Calculated properties

Q: What does DFT-PBE give for LiFeC2O6 (space group R32) (+1.5% uniaxial strain along [0001], other dimensions held)?
A: The average nearest-neighbor distance ⟨d$_{NN}$⟩ is 1.472 Å, the shortest bond length from C to its first coordination sphere is 1.297 Å and the maximum first-shell C–neighbour separation r$_{max}$ is 1.297 Å.

Task: estimate the DFT-PBE result for magnesium metatitanate (space group I4/mcm) (at 6 gigapascals).
Answer: relative volume variation -3.159 %

Q: What does DFT-PBEsol give for chromium mononitride (space group I4/mmm) (biaxial ε$_∥$ = +1.2%, (001) plane)?
A: The net magnetic moment μ is 0.00 μ_B/atom.

Task: estimate the PBE+D3(BJ) result for Cl$_6$Mg$_2$Zn (space group C2/m) (biaxial ε$_∥$ = +2%, (100) plane).
Answer: lowest Γ-point phonon frequency excluding acoustic modes (imaginary reported as negative) 79.02 cm⁻¹, relative permittivity ε$_r$ (electronic contribution, averaged over directions) 3.037 and long-wavelength index of refraction (isotropic average) 1.743

Q: What does DFT-r2SCAN give for CsF$_6$RbSn (space group P3m1)?
A: The computed lowest direct bandgap is 6.504 eV.

Q: What does DFT-PBEsol give for AuGa$_2$ (space group P4/mmm) (remark: doubtful)?
A: The mean Fermi speed is 9.387 10⁵ m/s.

Q: What does DFT-PBE give for potassium cadmium trichloride (space group Pm$\bar{3}$m) (remark: doubtful)?
A: The hole effective mass (harmonic mean over directions) is 0.620 m₀.

Q: What does DFT-PBEsol give for ordered Si$_{0.5}$Sn$_{0.5}$ (space group I$\bar{4}$m2)?
A: The density of states within about 0.2 eV of the Fermi energy is 0.399 states/eV per atom and the mean Fermi speed is 12.54 10⁵ m/s.

Task: estimate the rSCAN result for an ultrathin sheet of PtS$_4$Sn.
Answer: E$_{vac}$ − E$_{CBM}$ 4.94 eV

Q: What does HSE06@PBE give for strontium selenogallate (space group Cccm) (+2.4% biaxial strain in (010), no Poisson relaxation)?
A: The computed lowest direct bandgap is 2.916 eV.

Q: What does PET-MAD-S 1.6 (machine-learned potential) give for PtRu$_3$ (space group P$\bar{6}$m2) (biaxial ε$_∥$ = -1.5%, (0001) plane)?
A: The strain-induced change in total energy is 10.88 meV atom⁻¹ and the ⟨σ$_∥$⟩ (tension positive) is -8.669 GPa.

Q: What does PET-OMat-S (machine-learned potential) give for LaReZn2 (space group P4/mmm)?
A: The E$_{form}$ is 0.21 eV atom⁻¹.

When SiO2 (P42/mnm) is measured, the highest zone-centre phonon is 967 cm⁻¹ (rutile (stishovite), Raman scattering).
Q: What does DFT-PBEsol give for stishovite (silicon dioxide) (remark: without LO-TO splitting)?
A: The highest-frequency Γ mode without LO–TO splitting is 926 cm⁻¹.

Task: estimate the DFT-PBEsol result for an ultrathin sheet of Bi$_2$Se$_4$Sn (remark: doubtful: it includes the strain energy of another functional's geometry).
Answer: E$_{form}$ -0.35 eV atom⁻¹

Q: What does r²SCAN+rVV10 give for Ge$_2$Pb$_2$Se$_3$Te$_3$ (space group Cm) (biaxial ε$_∥$ = +3%, (001) plane)?
A: The density of states within about 0.2 eV of the Fermi energy is 0.527 states/eV per atom.

Task: estimate the DFT-PBEsol result for famatinite Cu$_3$S$_4$Sb (+2% biaxial strain in (001), no Poisson relaxation).
Answer: density of states within about 0.2 eV of the Fermi energy 0.301 states/eV per atom, strain-induced change in total energy 7.511 meV atom⁻¹ and ⟨σ$_∥$⟩ (tension positive) 3.167 GPa

Q: What does PET-OMAD-S+D3(BJ) (machine-learned potential) give for ordered In$_{0.8}$Al$_{0.2}$As (space group R3m) (remark: without LO-TO splitting)?
A: The highest-frequency Γ mode without LO–TO splitting is 358 cm⁻¹.

Q: What does DFT-PBEsol give for TaP (space group P-6m2) (at 2.5 GPa)?
A: The V/N is 15.3 Å³/atom.

Q: What does SevenNet-l3i5 (machine-learned potential) give for ordered ZnS$_{0.5}$Se$_{0.5}$ (space group R3m)?
A: The E − E(P3m1) is -1.42 meV atom⁻¹.

Q: What does DFT-PBEsol give for As$_4$Ba$_2$HfZr (space group P4mm)?
A: The V/N is 29.8 Å³/atom.

Experiment gives CaTiO3 (orthorhombic perovskite, Pnma) at ambient pressure a smallest direct gap of 3.5 eV (Gamma-Gamma, approximate).
Q: What does GW (G0W0@PBE) give for cubic perovskite calcium titanium oxide (at 1.5 gigapascals)?
A: The computed lowest direct bandgap is 3.900 eV.

Task: estimate the DFT-PBEsol result for full-Heusler AlTaFe2 (space group Fm-3m).
Answer: bulk modulus 240 GPa

Task: estimate the PBE+D3(BJ) result for Mo$_2$S$_2$SeTe (space group P3m1) (biaxial ε$_∥$ = +1.5%, (0001) plane).
Answer: strain perpendicular to the (0001) plane -0.567 %

Task: estimate the SevenNet-l3i5 (machine-learned potential) result for AsFSr$_2$ (space group P4/mmm) (biaxial ε$_∥$ = -3%, (001) plane).
Answer: V/N 25.3 Å³/atom